Q: What does BEEF-vdW give for Zr$_6$FeIn$_2$ in P$\bar{6}$2m?
A: The formation energy per atom is -0.20 eV/atom.

Task: estimate the r2SCAN result for BaHgPb in P3m1.
Answer: atomic volume 36.2 Å3/atom

Task: estimate the r2SCAN result for PbOs2O6 in P-31m.
Answer: theoretical density 9.04 g/cm3, E$_{hull}$ (compound itself excluded from the hull) 22 meV atom⁻¹ and energy of cohesion 5.18 eV/atom

Task: estimate the r2SCAN result for MgP$_2$O$_6$ in I$\bar{4}$2m.
Answer: magnetic moment 0.00 μB/atom

Q: What does r2SCAN give for Ga$_3$PSe$_3$ in Pc?
A: The theoretical density is 4.81 g/cm3, the E$_{hull}$ (compound itself excluded from the hull) is 5 meV atom⁻¹ and the energy of cohesion is 3.43 eV/atom.

Task: estimate the r²SCAN+rVV10 result for LuSc$_2$O$_3$Cl$_3$ in Pmmn.
Answer: magnetic moment 0.00 μB/atom

Task: estimate the HSE06 result for TlScS$_2$ in P6$_3$/mmc.
Answer: calculated bandgap 1.43 eV
Experiment gives TlScS2 (P63/mmc) a band gap of 1.51 eV (optical).

Q: What does r²SCAN+rVV10 give for Mn2SeS in P-6m2?
A: The theoretical density is 5.07 g/cm3, the E$_{hull}$ (compound itself excluded from the hull) is 13 meV atom⁻¹ and the energy of cohesion is 4.18 eV/atom.

Task: estimate the r2SCAN result for SrIr$_2$P$_2$ in P3$_1$21.
Answer: atomic volume 18.6 Å3/atom

Task: estimate the r2SCAN result for ScTiAl$_4$ in F$\bar{4}$3m.
Answer: atomic volume 16.9 Å3/atom

Q: What does r2SCAN give for Rb2PbCl2F4 in I4/mmm?
A: The atomic volume is 27.3 Å3/atom.

Q: What does PBE give for RhSn in P213?
A: The atomic volume is 17.6 Å3/atom.
Measurements on it find a volume of 16.92 Å³/atom (diffraction).